First-principles data

Experimentally, unstrained LaAlO3 (R-3c) has a band gap of 5.6 eV (single crystal, optical measurement). At the DFT-r2SCAN level, rhombohedral LaAlO3 (R-3c) (+2.4% uniaxial strain along [1-100], other dimensions held) shows a calculated minimum direct band gap of 4.252 eV.
According to GLLB-SC, GeSi2 (P-3m1) (+3% biaxial strain in the (0001) plane) has a calculated minimum direct band gap of 1.012 eV.
In experiments on CaF2 (Fm-3m), the smallest direct gap is 12.1 eV (far-UV reflectance). According to DFT-r2SCAN, CaF2 (calcium fluoride) (Pnnm) has a calculated minimum direct band gap of 7.599 eV.
According to r²SCANh, Al3B2As5 (R3m) ((10-10) plane strained biaxially by -2.4%) has a calculated minimum direct band gap of 1.094 eV, a strain energy E_s of 15.12 meV atom⁻¹ and an average in-plane stress (σ_xx + σ_yy)/2 (tensile > 0) of -5.441 GPa.
At the GAM level, BaSrCdBr6 (Imm2) shows a calculated minimum direct band gap of 2.135 eV.
According to DFT-HSE06, Ga4AlP5 (I-4) has a calculated minimum direct band gap of 2.912 eV.
According to DFT-r2SCAN, Rb2PdH6 (Fm-3m) (under 3 GPa) has a calculated minimum direct band gap of 3.636 eV.
At the HSE06+D3(BJ) level, Sn3GeS2Se6 (P3m1) ((0001) plane strained biaxially by -1.6%) shows a calculated minimum direct band gap of 1.111 eV, a strain energy E_s of 6.026 meV atom⁻¹ and an average in-plane stress (σ_xx + σ_yy)/2 (tensile > 0) of -2.641 GPa.
According to DFT-PBEsol, Pb4GeSe2Te3 (R3m) has a calculated minimum direct band gap of 0.413 eV.
According to DSH+SOC, thortveitite-type scandium pyrogermanate ((100) plane strained biaxially by +1.5%) has a calculated minimum direct band gap of 7.928 eV.
At the DFT-PBEsol level, Mg2CdZnTe4 (Pmm2) (shear strain of +3.38% between the [010] and [100] directions) shows a calculated minimum direct band gap of 1.416 eV.
Experimentally, unstrained TiO2 (anatase, I41/amd) has a smallest direct gap of 3.5 eV. At the DFT-HSE06 level, anatase titanium dioxide (shear strain of +1.5% between the [100] and [001] directions) shows a calculated minimum direct band gap of 3.986 eV.